Calculated properties

DFT (PBEsol) gives IrPt in Pm-3m (remark: doubtful: the cell is unstable against strain in DFT) an elastic stiffness constant C11 of 77.44 GPa, an elastic stiffness constant C12 of 434.4 GPa and an elastic stiffness constant C44 of 216.2 GPa. DFT (PBE) gives InPS4 in I-4 a calculated E_g of 2.34 eV. Experiment gives it a band gap of 3.44 eV.